ZnO(10$\bar{1}$0) surface, 8.4 Å thick by HSE06@PBE → E$_{vac}$ − E$_{CBM}$ 4.66 eV; vs measured: electron affinity = 4.6 eV (single crystal, (10-10) face, sputtered and annealed, extrapolated to time zero after annealing, ARUPS)
ordered Sc$_{0.75}$Al$_{0.25}$N (P4/mmm), neutral nitrogen vacancy (VN) (next to 6 Sc), 32-atom host supercell, chemical potentials taken from the elemental phases by WC (remark: doubtful: it includes the strain energy of another functional's geometry) → energy of formation 4.08 eV
half-Heusler HfNiSn (F$\bar{4}$3m) by DFT (PBE) → computed width of the largest electronic gap close to E$_{F}$ 0.404 eV, computed highest occupied to lowest unoccupied eigenvalue gap 0.404 eV; vs measured: band gap = 0.22 eV (half-Heusler, approximate, undoped)
GaSc3N4 (P4/mmm), Si substituting for N (next to 6 Sc), 12.5% Si by DFT (PBE) → computed highest occupied to lowest unoccupied eigenvalue gap 0.000 eV
LiInAsCl (R3m), (11-20) surface, 4.2 Å film by HSE06@PBE → computed lowest direct band-gap energy E$_{dir}$ 2.964 eV
Ba$_{3}$In$_{2}$O$_{6}$ (I4/mmm) by vdW-DF2 (remark: doubtful: it includes the strain energy of another functional's geometry) → formation energy per atom -2.39 eV per atom
Mo2S3Se (P21/m), sheet, 2 layers by r2SCAN+D3(BJ) → computed bandgap 1.17 eV; vs measured: Mo2S3Se (alloy, P63/mmc): optical gap = 1.79 eV (1 layer, photoluminescence)
ordered K$_{1.5}$Na$_{0.5}$Ga$_{3}$ (I4mm) by DFT-LDA → hole conductivity effective mass (directional harmonic mean) 0.535 m_e, ω$_{max}$(Γ) of the simulation cell 296.8 1/cm
BaPbTi2O6 (Pmm2), N substituting for O (site 4 of 4), 16.7% N by hybrid DFT (HSE06) → computed highest occupied to lowest unoccupied eigenvalue gap 0.308 eV, total spin magnetic moment of the cell 1 μ_B, maximum local spin moment 0.563 μ_B
ordered Hg$_{0.5}$Zn$_{0.5}$S$_{0.5}$Se$_{0.5}$ (R3m) by DFT (PBEsol) → cell parameter a 4.033 Å, c-axis lattice parameter 20.28 Å
Ag, (001) film, about 8 Å thick, with Pt for the outermost Ag by DFT (PBEsol) → average nearest-neighbor distance 2.792 Å, distance between the outermost atomic planes 5.854 Å, first-neighbor distance from a substitutional site to the film's host atoms 2.792 Å
HfSnSe$_{4}$(0 0 1) surface (I4$_{1}$/a), 6.9 Å thick by DFT (PBE) → γ$_{surf}$ 0.30 J m⁻²